DFT results

formula, symmetry, system, theory, remark, result, observed
Be, "P6₃/mmc, hexagonal", P = 12 GPa, PBEsol, -, "resistivity times mean free path, ρλ (along c) 24.41 10⁻¹⁶ Ω m²", -
cubic SrZrO₃, -, -, PBE, doubtful, lowest optical phonon at the zone centre (negative if imaginary) -68.90 cm⁻¹, -
NbWHf2Ge8, Pmmm, on the lattice of NbWMo2Ge8, PBEsol, -, density of states within about 0.4 eV of the Fermi level 0.387 states/eV per atom, -
C15 YIr2, Fd-3m, "-1.5% biaxial strain in the (001) plane, other dimensions held", MACE-MPA-0 (machine-learned potential), -, "energy relative to the unstrained cell 11.83 meV/atom; mean in-plane stress, positive in tension -7.241 GPa", -
Co₄Ni₄Ge₃Si₅, "Pm, monoclinic", -, PBEsol, -, lattice constant a 5.797 Å; lattice constant b 3.142 Å; lattice constant c 10.59 Å; density 7.136 g/cm³; mean distance to the nearest neighbour 2.278 Å; β of the conventional cell 90.17 °, -
Hf₃O₈, "Cmmm, orthorhombic", -, MACE-MPA-0 (machine-learned potential), -, volume 14.0 Å³ per atom, -
MgHgS₂, "R3m, rhombohedral", "+3% biaxial strain in (0001), no Poisson relaxation", vdW-DF-cx, -, "energy relative to the unstrained cell 17.45 meV/atom; mean in-plane stress, positive in tension 3.561 GPa", -
Cu₂C, "Pnnm, orthorhombic", -, PET-MAD-S 1.6 (machine-learned potential), doubtful: it relaxed to a cell whose proportions differ from the given one's by over 8%, formation energy 0.79 eV per atom, -
Al₂PAs, "R3m, rhombohedral", -, PBEsol, -, electron effective mass 0.32 electron masses, -
Na3PS4, P-421c, -, HSE06@PBE, -, calculated band gap 3.21 eV, "band gap 4.05 eV (powder, UV-vis diffuse reflectance)"
In₄Al₄P₄Sb₃As, "R3m, rhombohedral", +1% equibiaxial strain in (0001), r2SCAN, -, volume 27.0 Å³ per atom, -
rock-salt AlAs, Fm-3m, -1.5% biaxial strain in the (001) plane, PBE, -, "density of states within about 0.2 eV of the Fermi level 0.375 states/eV per atom; mean Fermi velocity 7.456 10⁵ m/s; energy relative to the unstrained cell 5.080 meV/atom; mean in-plane stress, positive in tension -3.073 GPa", -
BaPbZr₂O₆, "I4mm, tetragonal", uniaxially strained by +0.5% along [100], PBEsol, -, lattice constant c 8.411 Å; density 7.063 g/cm³; mean distance to the nearest neighbour 2.185 Å; shortest distance from Ba to its first shell of neighbours 2.866 Å; longest distance from Ba to its first shell of neighbours 3.072 Å; mean transverse strain -0.141 %, -
CsCl-type LaZn, Pm-3m, -, r2SCAN, -, density of states within about 0.2 eV of the Fermi level 1.011 states/eV per atom; mean Fermi velocity 4.019 10⁵ m/s, -
ZrTiNiSi₃, "Amm2, orthorhombic", -, PET-OMat-S (machine-learned potential), -, volume 15.1 Å³ per atom, -
Sn2ZrTiO6, P4mm, -, LAK, -, electron effective mass 1.21 electron masses, -
ScNbO₄, "P4̄m2, tetragonal", lattice fixed to that of AlNbO₄, GW (G₀W₀@PBE), -, calculated band gap 3.05 eV, "unstrained ScNbO4 (monoclinic wolframite-type, P2/c): band gap 4.8 eV (powder, UV-vis diffuse reflectance)"
SrPbSn₂Se₆, "P4/mmm, tetragonal", -, LAK, doubtful: it includes the strain energy of another functional's geometry, formation energy -0.36 eV per atom, -
Ga₂SeTe₂, -, atomically thin sheet, PBE, -, density of states within about 0.2 eV of the Fermi level 0.374 states/eV per atom, -
SnSiO4, P2, +2% biaxial strain in the (001) plane, SevenNet-0 (machine-learned potential), -, "energy relative to the unstrained cell 1.645 meV/atom; mean in-plane stress, positive in tension 0.822 GPa", -
InSc₂N₃, "C2/m, monoclinic", -, r2SCAN, -, calculated band gap 1.91 eV, -
Cd₅ZnSSe₅, "Cm, monoclinic", uniaxially strained by +1.2% along [010], r2SCAN, -, "hole mass (harmonic mean over directions) 0.291 m_e; energy relative to the unstrained cell 0.502 meV/atom; uniaxial stress, positive in tension 0.564 GPa", -
In₄PAs₂Sb, "Cm, monoclinic", -, PBEsol, -, mean distance from the In site to its 4 nearest neighbours 2.664 Å, -
Sn₂GeSi, "P4̄m2, tetragonal", -, vdW-DF2, -, formation energy 0.11 eV per atom, -